First-principles data

* Y2TaNbO8 (space group P2, monoclinic), at a pressure of 4 GPa: r²SCAN longest center-to-vertex distance in the Nb coordination polyhedron 1.965 Å, ΔV/V -2.389 %
* 2H-SnS2: HSE calculated minimum direct band gap 2.675 eV; vs experiment: smallest direct gap 2.88 eV (optical measurement)
* α-Pt2Si, (110) biaxial strain, ε = +2.4%: GGA-PBEsol volume 15.9 Å³/atom; vs experiment: unstrained Pt2Si (I4/mmm): volume 15.49 Å³/atom (diffraction)
* CuRhAs (space group P-62m, hexagonal): PET-OMat-S (machine-learned potential) volume 14.7 Å³/atom
* wurtzite LiI: GGA-PBE static relative permittivity 5.2; vs experiment: LiI (Fm-3m): static permittivity 16.85
* TiO2 (space group P42/nmc): GW (G₀W₀@PBE) calculated bandgap energy 3.81 eV; vs experiment: TiO2 (phase not stated): band gap 3.0 eV (298 K)
* InGa3N3Sb (space group Pmm2, orthorhombic): MACE-MPA-0 (machine-learned potential) volume 16.0 Å³/atom
* ZnSiO3 (space group Imm2, orthorhombic): rigid-ion Morse (force field) volume 9.1 Å³/atom; vs experiment: ZnSiO3 (C2/c): volume 11.05 Å³/atom (diffraction)
* CuGaSi2O6 (space group C2/c, monoclinic): MACE-MPA-0 (machine-learned potential) heat of formation -2.31 eV atom⁻¹
* Mg2GeSiN4 (space group Pc, monoclinic), +2% [100] uniaxial strain: LDA hole effective mass m_h* harmonically averaged over directions 1.614 m₀, strain energy E_s 3.579 meV atom⁻¹, uniaxial normal stress (compression negative) 5.399 GPa
* Cd2Bi (space group P6/mmm): RPBE+SOC (remark: doubtful) D(E) averaged from about 0.2 eV below to about 0.2 eV above E_F 0.559 states/eV per atom
* AlGaP2O8 (space group C2, monoclinic): r²SCAN heat of formation -2.58 eV atom⁻¹
* In2PI (space group P-6m2, hexagonal), at a pressure of 1 GPa: LDA volume 33.1 Å³/atom
* MoRu9 (space group P-6m2, hexagonal), (0001) biaxial strain, ε = -0.5%: r²SCAN volume 13.6 Å³/atom
* MnCoOS (space group Cm, monoclinic): GGA-PBE calculated density 4.904 g cm⁻³, ⟨d_NN⟩ 2.006 Å, a-axis lattice constant 5.973 Å, unit cell dimension b 3.297 Å, unit-cell edge length c 5.601 Å, conventional unit cell angle β 96.14 °
* hexagonal Mg2Ni (space group P6222), +2.4% biaxial strain in the (10-10) plane: PET-OMAD-S (machine-learned potential) strain energy E_s 7.218 meV atom⁻¹, ⟨σ_∥⟩ (tension positive) 2.804 GPa
* AlPt3 (space group Pm-3m): GGA-PBEsol softest optical mode frequency at q = 0 (negative if unstable) 103.3 cm-1
* In4Al3GaS12 (space group R3): GGA-PBEsol (remark: doubtful: it includes the strain energy of another functional's geometry) heat of formation -0.74 eV atom⁻¹
* Pb2TiSnO6 (space group Pmm2, orthorhombic), (001) biaxial strain, ε = -1%: GGA-PBE longest center-to-vertex distance in the Sn coordination polyhedron 2.409 Å, (001) out-of-plane strain 3.395 %
* ScAl5N6 (space group P3m1, trigonal): MACE-MPA-0 (machine-learned potential) volume 11.3 Å³/atom
* AlB5N5P (space group Cm): GFN1-xTB (tight binding) volume 12.3 Å³/atom
* Sn3SiO8 (space group R-3), +2.4% biaxial strain in the (0001) plane, other dimensions held: GGA-PBEsol hole effective mass m_h* harmonically averaged over directions 2.178 m₀, strain energy E_s 19.12 meV atom⁻¹, ⟨σ_∥⟩ (tension positive) 12.37 GPa
* SrCaPt10 (space group P6/mmm, hexagonal): PET-MAD-S 1.6 (machine-learned potential) softest optical mode frequency at q = 0 (negative if unstable) 53.12 cm-1
* NbW3 (space group P2/m): SevenNet-0 (machine-learned potential) softest optical mode frequency at q = 0 (negative if unstable) 71.12 cm-1